| crystal | space group | case | functional | remark | result | observed |
|---|---|---|---|---|---|---|
| lanthanum cobalt oxide | Imma | biaxial ε_∥ = -3%, (010) plane | DFT (PBEsol) | - | magnetic moment per atom 0.21 μB/atom | LaCoO3 (phase not stated): saturation moment per atom 0.14 μB (epitaxial film under tensile strain) |
| ordered GeS1.75Se0.25 | R3m | lattice fixed to that of Sn4S7Se | r2SCAN meta-GGA | - | computed minimum direct band gap 0.291 eV | - |
| CuGaF4 | Cmmm | - | DFT-LDA | doubtful | electronic density of states near the Fermi level (within about 0.2 eV) 0.227 states/eV per atom | - |
| CeOTe | P3m1 | - | DFT (PBE) | doubtful | electronic density of states near the Fermi level (within about 0.2 eV) 0.727 states/eV per atom; spin polarization near the Fermi level 29.97 % | - |
| ordered Ba0.5Ca0.5TiO3 | P4/mmm | under 12 GPa | r2SCAN meta-GGA | - | volumetric strain -5.554 % | - |
| InC | Fm-3m | - | PBEsol+SOC | - | electronic density of states near the Fermi level (within about 0.2 eV) 0.519 states/eV per atom; average band velocity magnitude at E_F 7.794 10⁵ m/s | - |
| MgCo3O4 | Amm2 | - | DFT (PBEsol) | not the ground state | volume 11.8 Å³/atom | - |
| boron nitride | - | sheet, biaxial in-plane strain ε = +3% | DFT-LDA | - | E_strained − E_unstrained 51.04 meV/atom; mean in-plane stress (σ_xx + σ_yy)/2 (negative in compression) 9.494 N/m | - |
| Sn2PtS2Se4 | - | sheet, biaxial in-plane strain ε = +3.2% | optB86b-vdW | doubtful | conduction band minimum below the vacuum level 4.90 eV | - |
| TiCoNi2Al2 | P3m1 | +2% biaxial strain in the (0001) plane | MACE-MPA-0 (machine-learned potential) | - | volume 12.7 Å³/atom | - |
| c-titanium(IV) sulfide | - | under 4 GPa | HSEsol | - | computed bandgap 0.00 eV | TiS2 (CdI2 type, P-3m1) at ambient pressure: band gap 0.3 eV (single crystal) |
| NaLaVO4 | I4mm | non-spin-polarized | DFT (PBE) | doubtful | electronic density of states near the Fermi level (within about 0.4 eV) 0.462 states/eV per atom | - |
| copper monoselenide | F-43m | - | DFT (PBEsol) | - | compression modulus 81 GPa | - |
| HfGeSi2O8 | P2 | - | SevenNet-l3i5 (machine-learned potential) | - | formation energy -2.44 eV per atom | - |
| ordered SnS0.25Se0.375Te0.375 | Pmm2 | - | SevenNet-0 (machine-learned potential) | - | volume 29.9 Å³/atom | - |
| Sb2SeTe2 | - | sheet, uniaxial strain ε_xx = +1%, x ∥ shortest lattice vector | DFT (PBEsol) | - | ionization energy 4.97 eV | - |
| rock-salt magnesium selenide | Fm-3m | biaxial ε_∥ = -1.2%, (111) plane | PBE+D4 | - | volume 20.3 Å³/atom | - |
| MoRu2Ir2Al4 | P3m1 | - | r2SCAN meta-GGA | - | electronic density of states near the Fermi level (within about 0.2 eV) 0.702 states/eV per atom | - |
| cubic calcium titanium oxide | - | under 16 GPa | DFT-LDA | - | volume 10.3 Å³/atom | CaTiO3 (Pnma) at ambient pressure: volume 11.17 Å³/atom (298 K, diffraction) |
| ZrTaPtZn | P4mm | - | MACE-MPA-0 (machine-learned potential) | - | volume 17.5 Å³/atom | - |
| silicon dioxide | Ima2 | biaxial ε_∥ = +1.5%, (100) plane | DFT (PBEsol) | doubtful | reciprocal of the direction-averaged inverse hole effective mass 3.932 m_0 | - |
| ordered Sn0.25Si0.25Ge0.5 | P-4m2 | - | DFT (PBE) | - | volume 25.7 Å³/atom | - |
| tetragonal perovskite PTO | - | biaxial ε_∥ = +0.5%, (001) plane | SCAN | doubtful: it relaxed to a cell whose proportions differ from the given one's by over 8% | computed bandgap 2.17 eV | - |
| Ruddlesden-Popper Sr2HfO4 | I4/mmm | - | DFT (PBEsol) | - | volume 14.9 Å³/atom | - |
| EuGeN2 | P3m1 | biaxial ε_∥ = -1%, (0001) plane | DFT (PBEsol) | doubtful | electronic density of states near the Fermi level (within about 0.2 eV) 0.771 states/eV per atom; spin polarization near the Fermi level 88.37 % | - |
| TiMn2 | P6_3/mmc | (0001)-plane biaxial strain: +2.4%, cell clamped out of plane | DFT (PBEsol) | - | electronic density of states near the Fermi level (within about 0.4 eV) 1.352 states/eV per atom; spin polarization near the Fermi level 14.63 %; maximum local spin moment 0.641 Bohr magnetons | - |
| TiGeC2 | P3m1 | - | GW (G₀W₀@PBE) | - | computed minimum direct band gap 1.974 eV | - |
| AuPdNi2 | I-4m2 | - | EAM (force field) | - | volume 13.6 Å³/atom | - |
| La2NiAl8 | P4/mmm | - | MACE-MPA-0 (machine-learned potential) | - | compression modulus 68 GPa | - |
| α-arsenic monosulfide | - | - | PBE0@PBE | - | computed minimum direct band gap 3.170 eV | - |
| ordered Zr0.75Hf0.25O2 | Amm2 | (001)-plane biaxial strain: +1.5%, cell clamped out of plane | DFT (PBE) | - | computed bandgap 3.92 eV | - |
| LiZrNbAu | Pmm2 | - | SevenNet-l3i5 (machine-learned potential) | - | volume 18.3 Å³/atom | - |